{"formula": "Ti₂Ta₂NbRu₅", "sg": "P4/mmm, #123", "xc": "SevenNet-0 (machine-learned potential)", "volume [Å³ per atom]": 15.5}
{"formula": "WZrS₃Se", "sg": "P3m1, #156", "case": "+2.4% biaxial strain in the (0001) plane", "xc": "GFN1-xTB (tight binding)", "remark": "doubtful: it relaxed to a cell whose proportions differ from the given one's by over 8%", "volume [Å³ per atom]": 20.1}
{"formula": "TaHfMoC₃", "sg": "P3m1, #156", "xc": "MACE-MPA-0 (machine-learned potential)", "volume [Å³ per atom]": 11.3}
{"formula": "SiGe₂N₄", "sg": "P2₁/m, #11", "case": "+0.5% biaxial strain in the (001) plane", "xc": "LDA", "volume [Å³ per atom]": 11.4}
{"formula": "eskolaite (Cr₂O₃)", "case": "-1% biaxial strain in the (10-10) plane", "xc": "r2SCAN", "volume [Å³ per atom]": 9.6, "measured": "unstrained Cr2O3 (R-3c): volume 9.62 Å³/atom (diffraction)"}
{"formula": "TiN", "sg": "P-6m2, #187", "xc": "PET-OMat-S (machine-learned potential)", "volume [Å³ per atom]": 9.9, "measured": "TiN (Fm-3m): volume 9.51 Å³/atom (diffraction)"}
{"formula": "ordered Mg₀.₅Zn₀.₅O", "sg": "P4/mmm, #123", "case": "-2.4% uniaxial strain along [110]", "xc": "vdW-DF-cx", "volume [Å³ per atom]": 9.7}
{"formula": "TaVO₅", "sg": "Pmn2₁, #31", "xc": "PET-OMAD-S+D3(BJ) (machine-learned potential)", "volume [Å³ per atom]": 12.7, "measured": "TaVO5 (Pnma): volume 16.19 Å³/atom (diffraction)"}